First-principles data

Task: estimate the HISS result for tetragonal MgLa2Al7 (P-4m2).
Answer: electronic DOS in a window of about ±0.2 eV centered on the Fermi energy 0.446 states/eV per atom

Task: estimate the r²SCAN result for trigonal LiZrSe2 (P-3m1) (ε_[0001] = +0.75%, uniaxial).
Answer: lattice parameter a 3.739 Å, cell parameter along the c axis 6.717 Å, volumetric mass density 5.230 g/cc, mean nearest-neighbour distance 2.734 Å, minimum distance from Li to its nearest neighbors 2.737 Å and first-shell Li bond distance (max.) 2.737 Å

Q: What does HSE06+D3 give for trigonal Zn3Ga3Te2SeI3 (P31m)?
A: The calculated band gap is 1.9 eV.

Q: What does PET-MAD-S 1.6+D3(BJ) (machine-learned potential) give for tetragonal FrTl2NbS4 (I-42m) (ε_[110] = +0.8%, uniaxial)?
A: The atomic volume is 31 A^3/atom.

Task: estimate the LDA result for zincblende Si0.5Ge0.5 ((111) plane strained biaxially by +0.5%).
Answer: atomic volume 21 A^3/atom

Task: estimate the r²SCAN result for monoclinic CaCuO2 (C2/m) (with the lattice vectors of CaAuO2).
Answer: maximum zone-centre phonon frequency ω_max of the modelled cell 565.2 cm^-1

Q: What does PET-OMAD-S (machine-learned potential) give for rhombohedral KGeP (R3m)?
A: The C44 is 21.12 GPa, the VRH Poisson's ratio is 0.230, the longitudinal acoustic velocity (polycrystalline average) is 4.635 km/s, the S-wave velocity of the polycrystalline material is 2.746 km/s and the Θ_D (elastic) is 310.8 K.

Q: What does r²SCAN give for monoclinic HfVSi2O7 (C2) (under 4.5 GPa pressure)?
A: The minimum optical phonon frequency ω_min at the Γ point (imaginary modes negative) is 133.5 cm^-1.

Q: What does r²SCAN+D3(BJ) give for monoclinic Mg2V2I3Br5 (Cm) (remark: not the ground state)?
A: The magnetic moment per atom is 0.5 μB/atom.

Task: estimate the HSE06 result for tetragonal CaCuTeF (P4/nmm) (+1.5% equibiaxial strain in (001), other strain components zero).
Answer: mean nearest-neighbour distance 2.545 Å, minimum distance from Te to its nearest neighbors 2.680 Å and first-shell Te bond distance (max.) 2.680 Å

Q: What does optB88-vdW give for trigonal diniobium carbide (P-3m1)?
A: The atomic volume is 14 A^3/atom.

Q: What does r²SCAN+rVV10 give for rhombohedral TaNiCoCu3 (R3m)?
A: The formation energy is 0.1 eV/atom.

Q: What does PET-OMat-S (machine-learned potential) give for trigonal ordered PbGe0.5Sn0.5 (P3m1) (-2.4% equibiaxial strain in (0001), other strain components zero) (remark: without LO-TO splitting)?
A: The top zone-centre optical mode is 175 cm^-1.

Task: estimate the HSE06 result for orthorhombic CsRb3H4Po4 (Imm2).
Answer: calculated band gap 0.0 eV

Q: What does PET-OMAD-S (machine-learned potential) give for half-Heusler NbIrGe?
A: The atomic volume is 18 A^3/atom.
Experiment gives NbIrGe (Pnma) a volume of 15.52 Å³/atom (diffraction).

Task: estimate the PET-OMat-S (machine-learned potential) result for tetragonal Na2InPS4 (I-42m).
Answer: minimum optical phonon frequency ω_min at the Γ point (imaginary modes negative) -35.10 cm^-1

Task: estimate the rev-vdW-DF2 result for orthorhombic Ba2GaSi3 (Pmm2) (remark: doubtful: it includes the strain energy of another functional's geometry).
Answer: formation energy -0.5 eV/atom

Task: estimate the PET-OMAD-S (machine-learned potential) result for MgCu2HfTe4 (I-42m) (-1% biaxial strain in the (001) plane).
Answer: atomic volume 29 A^3/atom

Task: estimate the HSE06 result for monoclinic ordered Rb2Se0.5S2.5 (Cm).
Answer: calculated smallest direct gap 2.258 eV

Q: What does r²SCAN give for rhombohedral Ti3Si4C7 (R3m) (+2% equibiaxial strain in (10-10), other strain components zero)?
A: The total (electronic + ionic) dielectric constant is 17.

Task: estimate the AM05 result for WNb2CN2 (Amm2).
Answer: electronic DOS in a window of about ±0.2 eV centered on the Fermi energy 0.130 states/eV per atom

Task: estimate the LDA result for La2Bi (I4/mmm).
Answer: electronic DOS in a window of about ±0.2 eV centered on the Fermi energy 1.437 states/eV per atom

Q: What does HSE06 give for LiCuGa2Se4 (I-4) (+1.5% uniaxial strain along [110])?
A: The calculated smallest direct gap is 2.077 eV.

Task: estimate the r²SCAN+rVV10 result for rhombohedral Rb3YI6 (R-3).
Answer: calculated band gap 3.9 eV